| crystal | symmetry | theory | result | expt. |
|---|---|---|---|---|
| C17H14N2O | P-1 | r²SCAN+rVV10 | hole effective mass at 7° from the b axis 9.1 m_e; hole eff. mass (12° from a) 15 m_e | - |
| Ru4AuAl5 | P4/mmm | DFT (r2SCAN) | imaginary part of the interband dielectric function at 3 eV 9.5; imaginary part of the interband dielectric function at 5 eV 7.5 | - |
| Bi2ZnF8 | C2/m | DFT (r2SCAN) | 6s-projected electron count per Bi site in the occupied bands 1.9; normalized first moment of the occupied Bi 6s projected density of states about the VBM -7.15 eV; 6p-projected electron count per Bi site in the occupied bands 0.9; normalized first moment of the occupied Bi 6p projected density of states about the VBM -4.05 eV; 3d-projected electron count per Zn site in the occupied bands 9.9; normalized first moment of the occupied Zn 3d projected density of states about the VBM -3.10 eV | - |
| CuZn2 | Cmcm | DFT (r2SCAN) | Fermi-level DOS projected onto Cu 3d orbitals (per eV per Cu atom) 0.078; Fermi-level DOS projected onto Zn 3d orbitals (per eV per Zn atom) 0.006 | - |
| Sr3ZnRu2O9 | P21/c | r²SCAN shifted to the HSE06 gap | refractive index along the b axis at 589 nm 2.72; refractive index approximately perpendicular to (001) at a wavelength of 589 nm 2.72; refractive index for 589 nm light polarised at an angle of 4° to the a-axis 2.77 | - |
| FeP3O11 | C2/c | hybrid DFT (HSE06) | calculated minimum direct band gap 4.04 eV | - |
| EuIrAl4Si2 | P4/mmm | DFT (r2SCAN) | total DOS at the Fermi energy calculated with SOC 0.27 per eV per atom | - |
| CrPd6Te2 | I4mm | DFT (r2SCAN) | bare plasma frequency ω_pl 2.24 eV; √⟨v_F²⟩ 2.13 ×10⁵ m/s; ρ_0λ product 22.8 ×10⁻¹⁶ Ω m²; lowest plasma frequency ω_p 1.65 eV; largest principal plasma frequency 2.48 eV; resistivity scaling figure of merit ρλ for the best axis 18.7 ×10⁻¹⁶ Ω m² | - |
| Ba7I2Cl12 | P-6 | r²SCAN+rVV10 | formation energy -2.91 eV/atom | - |
| CuPtO3 | Cmmm | DFT (r2SCAN) | formation energy -0.68 eV/atom | - |
| Mn3Au5 | P4/mmm | DFT (r2SCAN) | absolute value of the spin moment μ_S at the Mn site (SOC included) 4.17 μ_B | - |
| BaCa2Pd | Cmcm | DFT (r2SCAN) | modulus of rigidity 10.0 GPa; elastic modulus 25.9 GPa; Poisson ratio 0.29; density ρ 3.71 g/cm3; bulk modulus B 19.5 GPa; elastic anisotropy index Aᵁ 0.62 | - |
| CoCrF6 | P-1 | r²SCAN+U | m_e* at 8° from [1−11] 5.7 m_e; m_e* at 14° from [11−1] 18 m_e; m_e* at 13° from [1−1−1] 30 m_e | - |
| VO(H2PO4)2 | P4/ncc | r²SCAN+U | net spin moment 0.00 Bohr magnetons per atom | - |
| HgNi2Br6 | P-31m | hybrid DFT (HSE06) | calculated minimum direct band gap 3.39 eV; calculated SOC-corrected band gap 3.25 eV | - |
| Cs2SeF6 | P-3m1 | DFT (r2SCAN) | K/μ 2.06; longitudinal wave velocity 3.00 km s⁻¹; shear wave velocity 1.63 km s⁻¹; average speed of sound 1.82 km s⁻¹; Debye temperature 203 K; amorphous limit of the lattice thermal conductivity 0.49 W/mK | - |
| LaFeCoP2 | I-4m2 | DFT (r2SCAN) | bare plasma frequency ω_pl 3.79 eV; √⟨v_F²⟩ 4.51 ×10⁵ m/s; ρ_0λ product 16.3 ×10⁻¹⁶ Ω m²; lowest plasma frequency ω_p 3.69 eV; largest principal plasma frequency 4.00 eV; resistivity scaling figure of merit ρλ for the best axis 13.2 ×10⁻¹⁶ Ω m² | - |
| KYb2F7 | Cmmm | DFT (r2SCAN) | cell volume per atom 16.3 Å³/atom | KYb2F7 (P2): volume = 15.93 Å³/atom (diffraction) |
| CoAl12 | Im-3 | DFT (r2SCAN) | reflectance at 450 nm 78 %; reflectance at 550 nm 78 %; reflectance at 633 nm 78 %; reflectance at 650 nm 78 % | - |
| C-type GaP3O9 | - | DFT (r2SCAN) | minimum P–O interatomic distance 1.48 Å; minimum Ga–O interatomic distance 1.92 Å | - |
| Cs2PtC2 | P-3m1 | r²SCAN shifted to the HSE06 gap + SOC | long-wavelength limit of the optical refractive index n_∞ 2.47; high-frequency dielectric constant 6.11; optical constant n at 589 nm 3.54; zero-frequency electronic birefringence Δn(0) 1.271; birefringence value (Δn) at λ = 589 nm 3.231; photon energy hν at the 1 per micron onset of direct absorption 1.68 eV | - |
| MgPt2Zn | P4/mmm | DFT (r2SCAN) | imaginary part of the interband dielectric function at 3 eV 11; imaginary part of the interband dielectric function at 5 eV 6.4 | - |
| C12H22O4Pb | P-1 | r²SCAN+rVV10 | calculated bandgap 4.62 eV | - |
| Ag5(BF4)2F4 | P-1 | DFT (r2SCAN) | K/μ 4.01; longitudinal wave velocity 3.31 km s⁻¹; shear wave velocity 1.43 km s⁻¹; average speed of sound 1.62 km s⁻¹; Debye temperature 204 K; amorphous limit of the lattice thermal conductivity 0.62 W/mK | - |
| Y3IrO6 | R-3 | DFT (r2SCAN) | energy separation ΔE to the next valence band 0.01 eV | - |
| Sr3GaAlGe2 | Imm2 | DFT (r2SCAN) | formation energy -0.65 eV/atom | - |
| C4H12Br4PtS2 | P2_1/c | r²SCAN+rVV10 | average volume of platinum atoms by Bader partitioning 16.2 Å³; average volume of carbon atoms by Bader partitioning 10.4 Å³; average volume of hydrogen atoms by Bader partitioning 6.1 Å³; average volume of sulfur atoms by Bader partitioning 18.3 Å³; average volume of bromine atoms by Bader partitioning 35.9 Å³ | - |
| Ti2Cr3Si | P63/mmc | DFT (r2SCAN) | net spin moment 0.00 Bohr magnetons per atom | - |
| LaMgMnGe2 | I-4m2 | DFT (r2SCAN) | net spin moment 0.72 Bohr magnetons per atom | - |
| Mn2Rh4Ir3 | C2/m | DFT (r2SCAN) | absolute value of the spin moment μ_S at the Mn site (SOC included) 3.63 μ_B | - |
| K3Sm(BO3)2 | Pnma | DFT (r2SCAN) | average Bader charge of K 0.85 e; average Bader charge of Sm 2.24 e; average Bader charge of B 2.38 e; average Bader charge of O -1.59 e | - |
| SrPtBi | I41md | r²SCAN+rVV10 | reflectance at 450 nm 39 %; reflectance at 550 nm 41 %; reflectance at 633 nm 43 %; reflectance at 650 nm 43 % | - |